Calculated properties

## monoclinic AlCdCuS<sub>3</sub> (#8)
r2SCAN+D3(BJ)-ATM results
volume: 20 Å³ per atom

## monoclinic TcBa<sub>2</sub>H<sub>7</sub> (#8), +2.25% shear strain between [001] and [010]
r2SCAN results
lowest optical phonon at the zone centre (negative if imaginary): 47.14 cm⁻¹

## trigonal HfCu<sub>2</sub>P<sub>2</sub> (#164)
HSE06 results
density of states within about 0.2 eV of the Fermi level: 0.075 states/eV per atom

## monoclinic ordered AlTe<sub>0.25</sub>Se<sub>0.5</sub>S<sub>0.25</sub> (#6)
HSE06+D3(BJ) results
remark: without LO-TO splitting
top optical phonon: 481 cm⁻¹

## CuV2O6 (P-1), +0.5% uniaxial strain along [001]
HSEsol results
calculated band gap: 3.4 eV

## trigonal ZnS (#156), +2.4% biaxial strain in the (0001) plane, other dimensions held
PBEsol results
remark: without LO-TO splitting
top optical phonon: 323 cm⁻¹
observed: unstrained ZnS (F-43m): highest zone-centre phonon = 277 cm⁻¹ (Raman scattering at room temperature)

## tetragonal Zn<sub>2</sub>SbBr (#122)
PET-MAD-S 1.6 (machine-learned potential) results
elastic constant C44: 17.91 GPa
Poisson's ratio (Hill average): 0.297

## monoclinic Li<sub>2</sub>SrSiSSe<sub>3</sub> (#8)
HSE06 results
energy of formation: -1.4 eV per atom

## tetragonal ordered In<sub>0.5</sub>Ga<sub>0.5</sub>BN<sub>2</sub> (#121)
r2SCAN results
lowest optical phonon at the zone centre (negative if imaginary): 209.2 cm⁻¹
mean electronic relative permittivity: 5.868
long-wavelength refractive index (mean over directions): 2.422
birefringence (extraordinary less ordinary index): 0.112

## TiMnRhPb (F-43m)
r2SCAN results
remark: without LO-TO splitting
top optical phonon: 226 cm⁻¹

## sinoite (Si<sub>2</sub>N<sub>2</sub>O), +1.6% biaxial strain in the (100) plane, other dimensions held
DD-r2SCANH results
calculated smallest direct gap: 7.894 eV

## rhombohedral Mg<sub>2</sub>Ti<sub>3</sub> (#166), -2.4% biaxial strain in the (0001) plane, other dimensions held
PBEsol+DMFT results
largest lasting moment of a d shell in the paramagnet: 0.604 μB
largest instantaneous moment of a d shell: 1.830 μB
mass enhancement of the quasiparticles: 1.456